{"formula": "PtAg2H2", "sg": "C2/m", "xc": "SCAN", "theoretical band gap [eV]": 0.0}
{"formula": "Sb2S3", "sg": "R-3m", "xc": "PBE+D3", "theoretical band gap [eV]": 0.2, "lab value": "Sb2S3 (stibnite, Pnma): band gap = 1.72 eV"}
{"formula": "SnSiO4", "sg": "P2", "xc": "HSE03", "theoretical band gap [eV]": 4.0}
{"formula": "MgHg2", "case": "(001) film, about 14 Å thick (on the ordered crystal's own axes)", "xc": "GGA-PBEsol", "theoretical band gap [eV]": 0.0}
{"formula": "CdZnO2", "sg": "P-4m2", "xc": "B3LYP", "theoretical band gap [eV]": 1.8}
{"formula": "cubic Pd", "sg": "Fm-3m", "case": "(111) surface, thickness t = 4.5 Å", "xc": "PW91", "theoretical band gap [eV]": 0.0, "lab value": "bulk Pd (Fm-3m): band gap = 0 eV (a metal, no gap)"}
{"formula": "hexagonal Li2MgPb", "sg": "P63/mmc", "case": "(0001) surface, thickness t = 8.6 Å", "xc": "RPBE", "theoretical band gap [eV]": 0.0}
{"formula": "L12 Pd3Pt", "sg": "Pm-3m", "xc": "LAK", "theoretical band gap [eV]": 0.0}
{"formula": "alpha-CdSO4", "sg": "Pmn21", "case": "(100) surface, 16.3 Å film", "xc": "r2SCAN+D3(BJ)", "theoretical band gap [eV]": 3.7}
{"formula": "cubic Na2S", "sg": "Fm-3m", "case": "(110) surface, thickness t = 20.3 Å", "xc": "HSE06@PBE", "theoretical band gap [eV]": 3.4}
{"formula": "SnO2", "case": "thin (001)-oriented layer, thickness ~8 Å, Ge replacing the outermost Sn atoms", "xc": "HSE06", "theoretical band gap [eV]": 2.0}
{"formula": "cubic Sn7Si", "sg": "P-43m", "xc": "r2SCAN+rVV10", "theoretical band gap [eV]": 0.0}
{"formula": "cubic Hg3PbS4", "sg": "Pm-3m", "xc": "WC", "theoretical band gap [eV]": 0.0}
{"formula": "Cd3Hg2SeTe4", "sg": "I-4m2", "case": "(100) surface, 4.6 Å film", "xc": "r²SCAN", "theoretical band gap [eV]": 1.7}
{"formula": "monoclinic WMoS4", "sg": "Cm", "case": "nanosheet, 2 layers thick", "xc": "HSE06@PBE", "theoretical band gap [eV]": 1.9, "lab value": "WMoS4 (alloy, P63/mmc): optical gap = 1.87 eV (1 layer, reflectance contrast at room temperature)"}
{"formula": "Ni2CdPb", "sg": "P-6m2", "xc": "GGA-PBEsol", "theoretical band gap [eV]": 0.0}
{"formula": "HfSn2Se6", "sg": "C2/m", "xc": "PBE0@PBE", "theoretical band gap [eV]": 1.3}
{"formula": "hcp Sc", "sg": "P63/mmc", "case": "(10-10) surface, thickness t = 11.5 Å", "xc": "LDA", "theoretical band gap [eV]": 0.0, "lab value": "bulk Sc (P63/mmc): band gap = 0 eV (a metal, no gap)"}
{"formula": "rhombohedral ZrNb3C4", "sg": "R-3m", "xc": "GGA-PBEsol", "theoretical band gap [eV]": 0.0}
{"formula": "cubic K2SbNbO6", "sg": "Fm-3m", "xc": "r²SCAN", "theoretical band gap [eV]": 2.6}
{"formula": "trigonal InGaAlP3", "sg": "P3m1", "case": "(11-20) surface, thickness t = 4.0 Å", "xc": "HSE06@PBE", "theoretical band gap [eV]": 2.8}
{"formula": "rhombohedral Ga5PAs2Sb2", "sg": "R3m", "case": "(11-20) surface, thickness t = 4.1 Å", "xc": "HSE03", "theoretical band gap [eV]": 1.8}
{"formula": "orthorhombic Ba2SrZr2SnO9", "sg": "Cmmm", "xc": "B3LYP", "theoretical band gap [eV]": 5.6}
{"formula": "tetragonal Cu4Zn", "sg": "I4/m", "case": "(110) surface, thickness t = 12.3 Å", "xc": "rSCAN", "theoretical band gap [eV]": 0.0}
{"formula": "InAlN2", "sg": "P3m1", "xc": "LDA", "theoretical band gap [eV]": 1.0, "lab value": "Al0.5In0.5N (alloy, wurtzite, P63mc): optical gap = 2.56 eV (film, sputtered on sapphire, degenerate n-type 10^20-10^21 cm-3, Burstein-Moss shifted)"}
{"formula": "trigonal GaAlNP", "sg": "P3m1", "case": "(11-20) surface, thickness t = 8.9 Å", "xc": "RPBE", "theoretical band gap [eV]": 0.7}
{"formula": "chalcostibite-type CuSbSe2", "case": "(010) surface, thickness t = 10.1 Å", "xc": "r²SCAN", "theoretical band gap [eV]": 0.6, "lab value": "bulk CuSbSe2 (Pnma): band gap = 1.04 eV (powder, diffuse reflectance)"}
{"formula": "O'3-NaNiO2", "sg": "C2/m", "xc": "HSE06", "theoretical band gap [eV]": 1.9}
{"formula": "tetragonal CoNiSi4", "sg": "P4/nmm", "xc": "r²SCAN", "theoretical band gap [eV]": 0.0}
{"formula": "tetragonal Sr2ZrTiO6", "sg": "I4/m", "case": "(100) surface, thickness t = 5.6 Å", "xc": "GGA-PBEsol", "theoretical band gap [eV]": 3.6}
{"formula": "monoclinic Cd6Se3Te2S", "sg": "Cm", "xc": "GGA-PBEsol", "theoretical band gap [eV]": 0.4}
{"formula": "rhombohedral ScGaO3", "sg": "R3c", "case": "(11-20) surface, thickness t = 10.3 Å", "xc": "GGA-PBEsol", "theoretical band gap [eV]": 3.2}